Simulation summary

Q: What does vdW-DF2 give for cubic SrCl2?
A: The cell volume per atom is 30.0 Å³ per atom.
When it is measured, the volume is 28.23 Å³/atom (diffraction).

Task: estimate the r2SCAN0 result for antifluorite K2O (space group Fm-3m).
Answer: heat of formation -1.11 eV atom⁻¹
As measured, K2O (Fm-3m) has a formation enthalpy of -86.4 kcal/mol, or -1.25 eV/atom (anti-fluorite, 298 K).